Calculated properties

BaVAsO6 [P-31c] by PET-MAD-S 1.6+D3(BJ) (machine-learned potential) => cell volume per atom 13.6 Å^3/atom
Bi₃O₄I [P4/mmm] by AM05 => cell volume per atom 19.0 Å^3/atom
TiAl2 [Pmmn], +1.5% biaxial strain in the (001) plane by PET-OMAD-S (machine-learned potential) => cell volume per atom 16.5 Å^3/atom [measured: unstrained TiAl2 (Cmmm): volume 16.09 Å³/atom (diffraction)]
Li₃NbS₂Se₂ [Cmm2] by PET-OMat-S (machine-learned potential) => cell volume per atom 29.6 Å^3/atom
Ca₂AuP [R3m] by r²SCAN+D4 => cell volume per atom 26.7 Å^3/atom
alpha-TiAu, +1.6% strain applied along the [001] axis by LDA => cell volume per atom 16.1 Å^3/atom [measured: unstrained TiAu (Pm-3m): volume 17.23 Å³/atom (diffraction)]
YbScRh2Te2 [P-4m2], +1% biaxial strain in the (001) plane by r²SCAN => cell volume per atom 21.8 Å^3/atom
Mg2SnO4 [C2/m], -0.75% uniaxial strain along [100] by PBEsol => cell volume per atom 11.4 Å^3/atom
NbCoNiAl [F-43m], (001) biaxial strain, ε = -1% by revTPSS => cell volume per atom 12.9 Å^3/atom
In₃Ga₄P₆As [R3m], (0001) biaxial strain, ε = +1% by PBEsol => cell volume per atom 23.0 Å^3/atom
Li₂ZnSiS₂Te₂ [C2] by r²SCAN => cell volume per atom 23.4 Å^3/atom
InTaO4 [Cmc21] by SevenNet-l3i5 (machine-learned potential) => cell volume per atom 13.7 Å^3/atom [measured: InTaO4 (P2/c): volume 11.98 Å³/atom (diffraction)]